First-principles data

We ran GGA-PBEsol on Sn3CoMn2 in Cmmm, #65 and found that its volume per atom is 17.5 Å3/atom.

We ran GGA-PBEsol on YLa3O4F4 in I4mm, #107 and found that its volume per atom is 15.1 Å3/atom.

When ordered Cd0.5Hg0.25Zn0.25Se in Cm, #8 is calculated with r²SCAN, the volume per atom is 27.4 Å3/atom.

We ran GFN1-xTB (tight binding) on In2Al3P4Sb in R3m (+2% biaxial strain in the (11-20) plane) and found that its volume per atom is 24.2 Å3/atom.

When ordered YSc0.5Al0.5N2 in R3m, #160 is calculated with PET-OMAD-S (machine-learned potential), the volume per atom is 12.0 Å3/atom.

When TlRb2NaBr6 in R-3, #148 is calculated with r²SCAN+rVV10, the volume per atom is 33.4 Å3/atom.

We ran HSE on Cs4AuHCl2 in P2/m and found that its volume per atom is 43.7 Å3/atom.

We ran HSE on ordered In0.2Al0.8Sb0.8As0.2 in R3m, #160 and found that its volume per atom is 29.1 Å3/atom.

When CuNiRhHf in Pmmm, #47 (-0.8% (001) biaxial strain) is calculated with HSE, the volume per atom is 13.8 Å3/atom.

When CoPd7 in Fm-3m, #225 is calculated with r²SCAN, the volume per atom is 14.6 Å3/atom.

We ran PET-MAD-S 1.6 (machine-learned potential) on VNa3S2Se2 in Cmm2, #35 and found that its volume per atom is 40.9 Å3/atom.

We ran HSE on SrPdAl3 in I4mm and found that its volume per atom is 20.9 Å3/atom.

In the lab, unstrained Cu3N (Pm-3m) shows a volume of 13.87 Å³/atom (diffraction). When cubic cuprous nitride (+3% [111] uniaxial strain) is calculated with AM05, the volume per atom is 13.5 Å3/atom.

We ran r²SCAN+D3(BJ) on GaPt2Hf2Sb in I-42d, #122 and found that its volume per atom is 20.1 Å3/atom.

When MoAu2Cu in P4/mmm is calculated with mBEEF, the volume per atom is 14.9 Å3/atom.

We ran GGA-PBEsol on TiNbSi4 in Amm2, #38 and found that its volume per atom is 14.3 Å3/atom.

We ran WC on LT-PtTiGe (-1% [001] uniaxial strain) and found that its volume per atom is 17.5 Å3/atom.

When ScYN2 in Pmmm is calculated with r²SCAN, the volume per atom is 13.1 Å3/atom.

We ran HSEsol on Ga3Al2P3Se3 in Pm, #6 and found that its volume per atom is 21.9 Å3/atom.

When InZnPt in F-43m, #216 is calculated with r²SCAN, the volume per atom is 19.6 Å3/atom.

We ran GGA-PBEsol on ordered Mg0.5Cd0.5S0.5Se0.5 in P3m1, #156 (at 4 GPa) and found that its volume per atom is 23.7 Å3/atom.

We ran GGA-PBEsol on ScMgNO in P4/mmm, #123 and found that its volume per atom is 10.4 Å3/atom.

When HgAg2SiSe3Te in Cm, #8 is calculated with PET-OMat-S (machine-learned potential), the volume per atom is 28.1 Å3/atom.

When TiIrPt2 in P4/mmm is calculated with PET-MAD-S 1.6 (machine-learned potential), the volume per atom is 14.7 Å3/atom.

When AgZrZn2 in P4/mmm is calculated with GGA-PBEsol, the volume per atom is 16.4 Å3/atom.

When Ba3Sb2S4Te2 in R-3m, #166 is calculated with BEEF-vdW, the volume per atom is 32.9 Å3/atom.

We ran MACE-MPA-0 (machine-learned potential) on Pt4AgTiCu4 in Pmmm and found that its volume per atom is 14.4 Å3/atom.

We ran HSE on WTaGe in P4/nmm, #129 and found that its volume per atom is 16.3 Å3/atom.

When Mg4CdS5 in R3m is calculated with PET-MAD-S 1.6 (machine-learned potential), the volume per atom is 23.2 Å3/atom.

We ran DFT-LDA on CuHfSc2 in P4/mmm, #123 and found that its volume per atom is 18.3 Å3/atom.

When ScKSe2 in R3m, #160 is calculated with DFT-LDA, the volume per atom is 24.5 Å3/atom.

When Na2PdC2 in P-3m1 is calculated with DFT-LDA, the volume per atom is 17.0 Å3/atom.